Simulation summary

Crystal; Space group; Case; experiment; Theory; Remark; Volume per atom [Å^3/atom]
LaAs; P63/mmc; at 1 GPa; LaAs (Fm-3m) at ambient pressure: volume 28.72 Å³/atom (diffraction); PBEsol; -; 28.7
Al2O3; R-3; ε_biax = +0.8% in the (0001) plane; unstrained Al2O3 (R-3c): volume 8.47 Å³/atom (diffraction); PET-OMat-S+D3(BJ) (machine-learned potential); -; 9.1
CuMnSbO4; Pnma; -; -; PBE+U; -; 13.8
Zr3MoC4; C2/m; +4.5% uniaxial strain along [001]; -; PBEsol; -; 12.3
MnPt5Ni6; P4/mmm; ε_biax = +1% in the (001) plane; -; r2SCAN; -; 13.1
Mo3IrCuAl3; P3m1; ε_biax = +2% in the (0001) plane; -; PBE; -; 16.4
HfZr2NbO8; Pmm2; +3% uniaxial strain along [100]; -; PBE; -; 11.3
SbTe; Fm-3m; -; -; SevenNet-l3i5 (machine-learned potential); -; 31.8
ordered HgS0.5Se0.5; Cm; -; -; PET-OMAD-S (machine-learned potential); -; 27.0
3C-SiC; -; +3% axial strain in the [110] direction; unstrained SiC (F-43m): volume 10.35 Å³/atom (diffraction); GFN1-xTB (tight binding); -; 11.5
Y2PtZn; P4/mmm; +0.5% biaxial strain in the (001) plane; -; SevenNet-l3i5 (machine-learned potential); -; 22.5
TlSe-type TlInTe2; -; -; volume 32.38 Å³/atom (diffraction); PBE; -; 34.8
alpha-YAl3; -; ε_biax = -2.4% in the (0001) plane; -; LDA; -; 18.0
Cd3Hg3S5Se; P3m1; ε_biax = -1% in the (0001) plane; -; Stillinger-Weber (force field); -; 25.1
InSc3O6; Cm; ε_biax = +3.6% in the (010) plane; -; PET-MAD-S 1.6 (machine-learned potential); -; 13.0
NaCaNiF6; P-31c; -; -; PBE+U; -; 13.7
Zn3PSb; Pmm2; ε_biax = -2.4% in the (001) plane; -; MACE-MPA-0 (machine-learned potential); -; 21.6
Zn7S4Se3; R3m; ε_biax = -0.8% in the (0001) plane; -; PBEsol; -; 20.3
GaAlNAs; P3m1; -; -; PBEsol; -; 16.4
rock-salt TiN; Fm-3m; -0.8% axial strain in the [111] direction; unstrained TiN (Fm-3m): volume 9.49 Å³/atom (diffraction); GFN1-xTB (tight binding); -; 9.1
FePtAuNi; Pmmm; -; -; EAM (force field); not the ground state; 13.4
B2 RuAl; Pm-3m; ε_biax = -1.5% in the (111) plane; unstrained RuAl (Pm-3m): volume 13.39 Å³/atom (diffraction); PET-MAD-S 1.6 (machine-learned potential); -; 13.0
NbBi; I41md; ε_biax = +0.8% in the (001) plane; -; PET-MAD-S 1.6 (machine-learned potential); -; 23.2
CdZnIn4O8; F-43m; -; -; MACE-MPA-0 (machine-learned potential); -; 13.9
Nb4CN3; P-6m2; -; -; LDA; -; 10.7
WMoS6; P4/mmm; -; -; PBE; -; 25.7
SrPbTi2O6; Fm-3m; -1.5% axial strain in the [111] direction; -; PBE; -; 12.3
MnCoNi6; P4/mmm; +1.6% biaxial strain in the (001) plane; -; PBEsol; -; 10.8
BaMnGe; P4/nmm; ε_biax = -2.4% in the (001) plane; unstrained BaMnGe (P4/nmm): volume 26.73 Å³/atom (diffraction); PBE; -; 29.2
CsCu3S2; C2/m; -; -; r2SCAN; -; 19.6
Ba2TaOsO6; P4/mmm; -; -; rSCAN; doubtful; 13.4
ZrTiSi4; Pmmn; +2% biaxial strain in the (010) plane; -; PBE; -; 16.1